Calculated properties

Task: estimate the PBE result for MnZnHf2O6 (space group R3).
Answer: V/N 12.1 Å³ per atom

Q: What does LDA give for Na (space group Im-3m)?
A: The electronic density of states near the Fermi level (within about 0.2 eV) is 0.439 states/eV per atom and the Fermi velocity averaged over the Fermi surface is 10.80 10⁵ m/s.

Task: estimate the PBEsol result for MgFeO2 (space group P4/mmm, tetragonal).
Answer: V/N 9.9 Å³ per atom

Q: What does PET-OMAD-S+D3(BJ) (machine-learned potential) give for BiSb3Te6 (space group R3m, rhombohedral)?
A: The enthalpy of formation is -0.15 eV atom⁻¹.

Q: What does WC give for CrMn2Se3 (space group C2/m, monoclinic)?
A: The electronic density of states near the Fermi level (within about 0.4 eV) is 0.483 states/eV per atom, the spin polarisation of the electronic states near the Fermi level is -49.34 % and the highest spin moment of any atom is 3.707 μ_B.

Task: estimate the PBE+U+D3(BJ) result for AgCu3OS (space group R3m, rhombohedral).
Answer: V/N 16.5 Å³ per atom

Q: What does PBEsol give for a freestanding sheet of GeSb2SeTe3 (uniaxial Δa/a0 = -1%, with a the shortest lattice vector) (remark: doubtful)?
A: The VBM depth below vacuum is 5.80 eV.

Task: estimate the PBEsol+U result for AgCrS2 (space group R3m, rhombohedral).
Answer: magnetic moment per atom 0.75 μB/atom

Q: What does revPBE give for Hf2CN (space group R-3m)?
A: The electronic density of states near the Fermi level (within about 0.2 eV) is 0.228 states/eV per atom and the Fermi velocity averaged over the Fermi surface is 8.900 10⁵ m/s.

Task: estimate the HSE06@PBE result for ordered GaTe0.5Se0.5 (space group P-6m2, hexagonal) (ordered P-6m2 structure with 5% unlike-atom pairs).
Answer: theoretical band gap 0.91 eV
Experimentally, GaTe0.5Se0.5 (alloy, monoclinic, C2/m) has a band gap of 1.8 eV (nanostructure, photoluminescence).

Task: estimate the PW91 result for a freestanding sheet of GaS (ΔL/L0 = +1% along the in-plane direction orthogonal to a shortest lattice vector, other dimensions clamped).
Answer: theoretical band gap 2.17 eV

Q: What does PBE give for InGaNSb (space group Pmm2, orthorhombic) (remark: doubtful)?
A: The electronic density of states near the Fermi level (within about 0.2 eV) is 0.300 states/eV per atom.

Task: estimate the PBE+D3(BJ) result for WReSe2Te2 (space group P-6m2, hexagonal).
Answer: magnetic moment per atom 0.00 μB/atom

Task: estimate the PBE result for WRuIr2O8 (space group Pmmm, orthorhombic).
Answer: a-axis lattice constant 3.126 Å, cell parameter along the b axis 6.482 Å, lattice constant c 6.562 Å, theoretical density 9.956 g cm⁻³, mean NN distance 1.981 Å and minimum first-shell distance around Ru 1.970 Å

Task: estimate the PET-OMat-S (machine-learned potential) result for RuCoGa2 (space group P4/mmm, tetragonal).
Answer: enthalpy of formation -0.26 eV atom⁻¹

Task: estimate the PBE result for NiSi2 (space group Fm-3m, cubic) (uniaxial strain ε = -1.5% along [001]).
Answer: lowest zone-center optical phonon frequency (negative if imaginary) 299.4 cm⁻¹

Q: What does PET-OMAD-S (machine-learned potential) give for ZrWN (space group P4/nmm, tetragonal)?
A: The Voigt–Reuss–Hill shear modulus is 52.32 GPa, the Young's modulus (Voigt–Reuss–Hill average) is 142.6 GPa, the elastic constant C11 is 288.4 GPa, the elastic constant C12 is 233.8 GPa, the elastic constant C13 is 108.3 GPa and the elastic constant C33 is 187.1 GPa.

Task: estimate the SevenNet-0 (machine-learned potential) result for Ti3Pt3GeSi2 (space group P-6, hexagonal).
Answer: lowest zone-center optical phonon frequency (negative if imaginary) 29.41 cm⁻¹

Task: estimate the PBE result for Ta3Cr3Ga2 (space group Pmm2, orthorhombic).
Answer: enthalpy of formation 0.03 eV atom⁻¹

Q: What does PET-OMat-S (machine-learned potential) give for AuScTe2 (space group P-3m1)?
A: The V/N is 26.1 Å³ per atom.

Q: What does PBEsol give for 2H-WSSe?
A: The theoretical band gap is 0.75 eV.
Measurements on WSSe (P3m1) find an optical gap of 1.84 eV (film, 1 layer, photoluminescence band centre).

Q: What does LDA give for GeSi2C2Sn (space group P3m1, trigonal)?
A: The enthalpy of formation is 0.38 eV atom⁻¹.

Task: estimate the r2SCAN result for TiP (space group Fm-3m, cubic) (starting from the C2/m structure) (remark: doubtful: it includes the strain energy of another functional's geometry).
Answer: relative energy vs. the P63/mmc polymorph -43.96 meV/atom

Q: What does PBEsol+D3 give for a freestanding sheet of In2Te3 (with the lattice vectors of Sb2Te3)?
A: The effective mass of electrons is 0.15 m0.

Q: What does LDA give for BaSnZr2O6 (space group Pmm2, orthorhombic) (biaxially strained by -3.6% in the (010) plane)?
A: The effective mass of electrons is 0.83 m0.

Task: estimate the mBJ result for GeC3O8 (space group C2, monoclinic).
Answer: theoretical smallest valence-to-conduction band gap at the same k-point 6.552 eV

Task: estimate the r2SCAN result for MoAl (space group Cmmm, orthorhombic).
Answer: theoretical density 6.746 g cm⁻³, mean NN distance 2.687 Å, a-axis lattice constant 3.279 Å, cell parameter along the b axis 4.336 Å, lattice constant c 4.257 Å and mean distance d_avg of the 14 nearest atoms from the Mo site 2.881 Å

Q: What does HSE06@PBE give for KAu3S2 (space group C2/m) (-2.25% biaxial strain in the (001) plane)?
A: The theoretical band gap is 1.95 eV.

Task: estimate the PBEsol result for ordered Sn0.2Si0.8C (space group I-4, tetragonal) (remark: doubtful).
Answer: effective mass of electrons 0.31 m0

Task: estimate the LDA result for Ru5Si3 (space group Pbam, orthorhombic) (uniaxial strain ε = +2.4% along [001]).
Answer: a-axis lattice constant 5.132 Å, cell parameter along the b axis 9.667 Å, lattice constant c 4.091 Å, theoretical density 9.648 g cm⁻³, mean NN distance 2.414 Å and minimum first-shell distance around Si 2.348 Å

Q: What does PBEsol give for hcp Nb (space group P6_3/mmc, hexagonal)?
A: The V/N is 18.0 Å³ per atom.
Measurements on Nb (Im-3m) find a volume of 17.98 Å³/atom (diffraction).

Q: What does revPBE give for WVN2 (space group Imm2, orthorhombic)?
A: The electronic density of states near the Fermi level (within about 0.2 eV) is 0.498 states/eV per atom and the Fermi velocity averaged over the Fermi surface is 4.030 10⁵ m/s.